Computed values

HSE06 hybrid DFT run on 3R beta-CuSCN (space group R3m) finished: computed band gap = 3.31 eV; vs measured: band gap = 3.6 eV (beta, hexagonal (rhombohedral), powder, UV-visible absorption)
HSE06 with independent particles run on MgZrO3 (magnesium zirconate) (space group R3c, #161) finished: Abbe number from the HSE06 band structure = 44.7, ion-clamped IPA dielectric constant computed on HSE06 bands = 3.64, HSE06 absorption coefficient at 193 nm = 0 per μm
r2SCAN+rVV10 run on AuI2 (space group P-1) finished: bulk modulus B0 = 17 GPa
strained cells' stresses (r2SCAN+rVV10) run on Pb3CaTe4 (space group R-3m, #166), temperature: 600, bands: hse06, carriers: holes, doping: 19 finished: longitudinal elastic constant supplied to AMSET = 79 GPa
r2SCAN+rVV10 run on BeCu2SiTe4 (space group I-4, #82) finished: density = 5.66 g/cm³, signed distance to the hull of all other phases (positive above) = 7 meV per atom, atomization energy per atom = 3.55 eV atom⁻¹
r2SCAN+rVV10 run on BeHg2Te3(010) surface (space group Cc, #9) finished: surface energy γ = 0.33 J/m^2
r2SCAN meta-GGA run on VFe4Co (space group P4/mmm), (213) surface finished: vacuum work function = 4.12 eV
HSE06 hybrid DFT run on Ba2CaWO6 (barium calcium tungstate) (space group I4/m, #87) finished: computed band gap = 4.36 eV; vs measured: band gap = 3.6 eV (powder, diffuse reflectance)
PBEsol, with the gap widened to HSE06's run on chalcopyrite zinc silicon arsenide finished: electronic dielectric constant with a scissor shift to the HSE06 band gap = 10.9, total (electronic + ionic) dielectric constant with the gap shifted to that of HSE06 = 12.5
optB86b-vdW run on CuCa2O2Cl (space group R-3m, #166) finished: atomic volume = 17.9 Å³/atom
harmonic phonons in HSE06 (as a correction to r2SCAN's) run on ordered Hf0.5Zr0.5O2 (space group P-1, #2) finished: average phonon frequency (HSE06) = 375 cm-1, E_ZPE from HSE06 phonons = 69.7 meV per atom, phonon ω_min over cell-doubling q (HSE06, < 0 if imaginary) = 84 cm-1, maximum phonon frequency (HSE06) = 808 cm-1, HSE06 rms displacement of Zr along one axis at 0 K = 0.0307 Å, HSE06 mean force constant of Zr = 373 N/m
r2SCAN+rVV10, from the optical spectrum run on NdNiGa2 (space group Cmmm) finished: plasma frequency of the Drude term = 4.61 eV